DFT results

ordered Mg0.5Zn0.5Cl2 in Pc was studied in GGA-PBEsol, where its volume equals 26.9 Å³/atom.

AlBNP in P3m1 was studied in GGA-PBE, where its energy of formation equals -0.76 eV/atom.

The (010) surface of BaAg2SnSe4 in I222 (3.9 Å film) was studied in GGA-PBE, where its ionization energy equals 5.66 eV.

B1 tantalum carbide was studied in GGA-PBE, where its lattice constant a equals 4.479 Å, its density equals 14.27 g/cm³, its mean distance to the nearest neighbour equals 2.239 Å and its mean distance from C to its 6 nearest neighbours equals 2.239 Å. Experimentally, it has a = 4.455 Å (cubic) and a density of 14.65 g/cm³ (NaCl type, X-ray).

Within r²SCAN, Ca4Zr4S7O5 in P1 (remark: doubtful: it includes the strain energy of another functional's geometry) is found to have an energy of formation of -2.59 eV/atom.

Pt substituting for Ni in L10 NiFe in P4/mmm (under +0.75% of biaxial strain in the (001) plane, 12.5% Pt) was studied in GGA-PBEsol, where its lattice constant a equals 2.502 Å, its lattice constant c equals 3.563 Å, its mean distance from the doped site to its 12 nearest neighbours equals 2.548 Å and its change in volume per atom equals 2.269 %.

Within LDA, ZrVSi2 in Pmn2_1 is found to have a density of states within about 0.2 eV of the Fermi level of 0.666 states/eV per atom.

Within EAM (force field), 4H-Ag in P63/mmc is found to have a volume of 17.2 Å³/atom. Experiment gives Ag (P63/mmc) a volume of 18.04 Å³/atom (diffraction).

Neutral antisite cobalt on the hafnium sublattice in HfCoNiSi2 in C2/m (30-atom simulation cell) was studied in GGA-PBEsol, where its density of states within about 0.4 eV of the Fermi level equals 0.653 states/eV per atom, its spin polarisation near the Fermi level equals -3.44 %, its net spin moment of the cell equals 0.614 μB and its largest spin moment on one atom equals 0.573 μB.

Within GGA-PBEsol, MgZn2O3 in P31m is found to have a calculated widest gap near the Fermi level of 1.427 eV and a calculated gap between filled and empty levels of 1.427 eV. Experiment gives MgZn2O3 (alloy, P63mc) a band gap of 3.99 eV (film, optical transmission).

A neutral interstitial hydrogen atom in pentaniobium trisilicide in P6_3/mcm (silicon-rich, 32 atoms/cell) was studied in vdW-DF2 (remark: doubtful: it includes the strain energy of another functional's geometry), where its defect formation energy equals -0.53 eV.

Within GGA-PBEsol, InGa4As5 in I-4 (remark: doubtful: the gap is so narrow that the bands may be inverted) is found to have a mean electron mass of 0.01 m_e.

Within LDA, a (11-20) slab of Mg2PCl in P-6m2 (11.2 Å slab) (remark: doubtful: it includes the strain energy of another functional's geometry) is found to have a surface energy of 0.39 J/m2.

A (100) slab of ordered Si0.5Sn0.5 in Ama2 (H-capped slab of thickness 4.2 Å) was studied in GGA-PBEsol, where its calculated smallest direct gap equals 1.847 eV.

Within GGA-PBE, a (010) surface slab of platinum monogermanide (ca. 7 Å thick) is found to have a work function of 4.75 eV.

Within GGA-PBEsol, the (11-20) surface of Ag3Al4 in R3m (4.4 Å film) is found to have a surface energy of 1.11 J/m2.

Substitutional phosphorus on the silicon site (site 1 of 2) in ordered Sn0.5Si0.5C in P3m1 (1 out of 8) was studied in GGA-PBEsol, where its lattice constant a equals 3.320 Å, its lattice constant c equals 10.89 Å, its mean distance from the doped site to its 4 nearest neighbours equals 1.916 Å and its change in volume per atom equals -0.545 %.

Cd5HgS5Se in P31m was studied in GGA-PBEsol, where its bulk modulus equals 59 GPa.

PbCdHgZn3Se6 in Cm was studied in PET-MAD-S 1.6 (machine-learned potential), where its elastic Debye temperature equals 187.8 K.

A (110) slab of ordered Ge0.25Si0.75 in Pmma (H-capped slab of thickness 4.1 Å) was studied in GGA-PBEsol, where its ionization energy equals 5.70 eV.

Substitutional germanium on the silicon site (next to 4 Pd, 4 Si and 3 Ti) in TiPdSi2 in Pmn2_1 (1 out of 16) was studied in GGA-PBE (remark: doubtful: it includes the strain energy of another functional's geometry), where its substitution energy equals 0.45 eV.

BiSb3Se3Te3 in Cm was studied in MACE-MPA-0+D3(BJ) (machine-learned potential), where its shear modulus (Hill average) equals 16.37 GPa, its Young's modulus (Hill average) equals 42.21 GPa and its Poisson's ratio (Hill average) equals 0.289.

Cu2AgTaSe4 in P-42m was studied in GGA-PBE (remark: doubtful: it includes the strain energy of another functional's geometry), where its energy of mixing from Cu3TaSe4 and Ag3TaSe4 in the P-43m structure equals -6.898 meV/atom.

Within PBE0@PBE, a (110) slab of HfSnS4 in I4_1/a (4.4 Å slab) is found to have an electron affinity of 4.05 eV.

A two-dimensional (2D) nanosheet of HfSn3Se8 in P-3m1 (1L nanosheet) was studied in HSE06@PBE, where its calculated smallest direct gap equals 0.903 eV.

CsLi2AuS2 in C2/m was studied in GGA-PBE (remark: doubtful: the cell and its end members may not have kept one structure), where its energy of mixing from CsLi3S2 and CsAu3S2 in the P-3m1 structure equals -78.91 meV/atom.

TlInBi2 in Pmma was studied in GGA-PBEsol, where its density of states within about 0.4 eV of the Fermi level equals 0.485 states/eV per atom.

Within MS2, a (11-20) slab of manganese bismuth in P6_3/mmc (4.2 Å slab) is found to have a work function of 4.27 eV.

Within PET-OMat-S (machine-learned potential), a (100) slab of CsVAs2Te7 in C2 (10.6 Å slab) is found to have a surface energy of 0.18 J/m2.

A sheet of NiNb2S5 in Cmcm (1 layer) was studied in GGA-PBEsol (remark: doubtful), where its density of states within about 0.2 eV of the Fermi level equals 0.210 states/eV per atom.

Within MACE-MPA-0 (machine-learned potential), a two-dimensional (2D) nanosheet of TaMoSe2S2 is found to have an energy of mixing from TaMoSe4 and TaMoS4 as such sheets of -2.600 meV/atom.

Al4Sb3As in P-43m was studied in rSCAN, where its calculated band gap equals 1.09 eV.